Crystal & Symmetry & Case & Functional & Remark & Result & measured \\
\hline
ReB2-type RuB2 & P63/mmc & +2% uniaxial strain along [0001] & DFT-HSE06 & - & lowest optical phonon at the zone centre (negative if imaginary) 178.5 cm⁻¹ & - \\
BaLa2Ca3 & P4/mmm & - & mBEEF & - & calculated band gap 0.00 eV & - \\
rhombohedral BAl$_3$PSb$_3$ & R3m, No. 160 & - & HSE12s & - & density of states within about 0.2 eV of the Fermi level 0.061 states/eV per atom & - \\
cubic K2LaRuO6 & Fm-3m & - & DFT-r2SCAN & - & formation energy -1.92 eV per atom & - \\
chalcopyrite AgInSe2 & I-42d & - & r2SCANh & - & calculated band gap 0.92 eV & band gap 1.25 eV (chalcopyrite) \\
CsRhS2 & Immm & - & PET-OMat-S (machine-learned potential) & - & shear modulus (Hill average) 7.43 GPa; Young's modulus (Hill average) 20.24 GPa; highest zone-centre vibration of the computed cell 408.1 cm⁻¹; Poisson's ratio (Hill average) 0.362; longitudinal speed of sound in a polycrystal 2.878 km/s; transverse speed of sound in a polycrystal 1.337 km/s & - \\
tetragonal ScSnTe & P4/nmm, No. 129 & - & DFT-r2SCAN & - & volume 25.3 Å³ per atom & - \\
orthorhombic Nb$_2$Ru$_5$Ir & Amm2, No. 38 & - & DFT-HSE06 & - & formation energy -0.31 eV per atom & - \\
rhombohedral Ga$_7$PAs$_5$Sb & R3m, No. 160 & - & DFT (LDA) & doubtful: it includes the strain energy of another functional's geometry & formation energy -0.29 eV per atom & - \\
Ba4TeSI2 & P2/m & - & PET-OMat-S (machine-learned potential) & - & volume 41.6 Å³ per atom & - \\
H4SnNI3 & R3 & - & rVV10 & - & calculated smallest direct gap 1.886 eV & - \\
hexagonal Ag$_4$Pt$_2$GaGe & P$\bar{6}$m2, No. 187 & - & DFT-r2SCAN & - & density 11.38 g/cm³; mean distance to the nearest neighbour 2.664 Å; lattice constant a 4.304 Å; lattice constant c 8.770 Å; mean distance from the Ag site to its 11 nearest neighbours 2.895 Å & - \\
CuNb2S5O & P1 & +4.5% uniaxial strain along [010] & r2SCAN+rVV10 & - & volume 21.1 Å³ per atom & - \\
orthorhombic Hg$_2$ZnSeTe$_2$ & Imm2, No. 44 & -2.4% uniaxial strain along [100] & DFT-r2SCAN & - & longest distance from Se to its first shell of neighbours 2.700 Å; mean transverse strain 0.783 % & - \\
orthorhombic In$_3$Ga$_2$AsP$_4$ & Imm2, No. 44 & - & PET-MAD-S 1.6 (machine-learned potential) & - & shear modulus (Hill average) 36.78 GPa; Young's modulus (Hill average) 93.42 GPa; Poisson's ratio (Hill average) 0.270; Vickers hardness (empirical estimate) 5.553 GPa; longitudinal speed of sound in a polycrystal 4.963 km/s; transverse speed of sound in a polycrystal 2.785 km/s & - \\
triclinic Ba$_2$Ga$_2$Al$_2$Se$_5$S$_3$ & P1, No. 1 & - & PET-OMat-S (machine-learned potential) & - & volume 28.9 Å³ per atom & - \\
ScSbSe3 & P21/m & - & DFT (LDA) & doubtful: it relaxed to a cell whose proportions differ from the given one's by over 8% & volume 25.3 Å³ per atom & - \\
cubic MgY$_3$O & Pm$\bar{3}$m, No. 221 & - & DFT-HSE06 & without LO-TO splitting & highest zone-center phonon 352 cm⁻¹ & - \\
cubic TiRhBi & F$\bar{4}$3m, No. 216 & - & PET-OMat-S (machine-learned potential) & - & longitudinal speed of sound in a polycrystal 4.115 km/s; transverse speed of sound in a polycrystal 1.898 km/s; elastic Debye temperature 231.9 K & - \\
rhombohedral La$_2$Ir$_3$Ge & R$\bar{3}$m, No. 166 & - & vdW-DF2 & - & volume 21.4 Å³ per atom & - \\
rhombohedral K$_2$MgC$_2$O$_6$ & R$\bar{3}$m, No. 166 & - & DFT-r2SCAN & without LO-TO splitting & highest zone-center phonon 1446 cm⁻¹ & - \\
tetragonal CdCu$_4$ & I4/m, No. 87 & - & DFT-HSE06 & - & calculated band gap 0.00 eV & - \\
tetragonal CoB & I4$_1$/amd, No. 141 & - & DFT (LDA) & - & volume 7.4 Å³ per atom & CoB (Pnma): volume 7.86 Å³/atom (diffraction) \\
monoclinic Sr$_2$Si$_2$As$_3$P & C2, No. 5 & - & DFT-PBEsol & - & volume 24.1 Å³ per atom & - \\